Computed values

tetragonal SrAg2Si2 [I4/mmm], under an applied pressure of 2 GPa
functional: DFT (PBE)
computed electronic band gap: 0.00 eV

monoclinic InS [C2/m], +0.5% equibiaxial strain in (001)
functional: r²SCAN0
computed Eg^dir: 2.913 eV
expt.: unstrained InS (orthorhombic, Pnnm): smallest direct gap = 2.58 eV (single crystal, 10 K, optical absorption)

In3GaSe3S, 2D sheet, biaxial strain ε∥ = -1.5%
functional: PET-OMAD-S (machine-learned potential)
strain energy: 3.561 meV atom⁻¹
average in-plane stress (tensile positive): -1.194 N/m

monoclinic CaLa2TiO6 [P2_1/c]
functional: DFT (PBE)
remark: doubtful
harmonic average of the effective mass of holes over crystal directions: 3.156 mₑ

orthorhombic BaSrHfTiO6 [Pmmm], uniaxial ε_[001] = +1.5%, ε⊥ = 0
functional: DFT (PBE)
strain energy: 2.610 meV atom⁻¹
σ_uniaxial (tensile > 0): 4.334 GPa

tetragonal CaCuSnO4 [I4mm]
functional: DFT (PBEsol)
volume: 11.6 Å3/atom

tetragonal BaCaPd4As4 [I4/mmm]
functional: DFT-LDA
remark: doubtful: it includes the strain energy of another functional's geometry
formation enthalpy: -0.71 eV atom⁻¹

monoclinic MgGeO3 [C2/m], under biaxial strain of +2% in the (001) plane, other dimensions fixed
functional: DFT (PBEsol)
remark: doubtful
strain energy: 7.341 meV atom⁻¹